First-principles data

LuGaAl [P-6m2] was studied in r²SCAN, where its net moment equals 0.0 μB per atom.

Within GGA-PBE, Ba3Ti3O6(BO3)2 [P-62m] is found to have a volume of 13 Å³ per atom. When it is measured, the volume is 13.03 Å³/atom (diffraction).

Na3MnCrS5 [C2/m] was studied in GGA-PBE, where its net moment equals 0.0 μB per atom.

Ge5As2Te2 [P-3m1] was studied in r2SCAN+rVV10, where its volume equals 22 Å³ per atom.

Co5InGa4 [R-3m] was studied in r²SCAN, where its density equals 9.23 g/cm³, its energy above competing phases equals 86 meV/atom, its cohesive energy equals 3.81 eV/atom and its states at Fermi level equals 0.34 per eV per atom.

Within r²SCAN, LiCuO [F-43m] is found to have a volume of 10 Å³ per atom. In experiments on LiCuO (I4/mmm), the volume is 11.50 Å³/atom (diffraction).

Within r²SCAN, YRh3Si2 [Imma] is found to have a volume of 16 Å³ per atom.

CsSrYCl6 [P312] was studied in GGA-PBE, where its energy of formation equals -2.4 eV per atom.

Be11SiB2C4 [P-4m2] was studied in r²SCAN, where its density equals 2.47 g/cm³, its energy above competing phases equals 48 meV/atom and its cohesive energy equals 5.13 eV/atom.

Cs2SnS2 [C2/m] was studied in HSE, where its computed band gap equals 2.5 eV.

Y2Be4O7 [P-4] was studied in r²SCAN, where its energy of formation equals -3.1 eV per atom.

Within GGA-PBE, LaH2 [Pnma] is found to have a computed band gap of 0.0 eV. As measured, LaH2 (Fm-3m) has a band gap of 0 eV (a metal, no gap).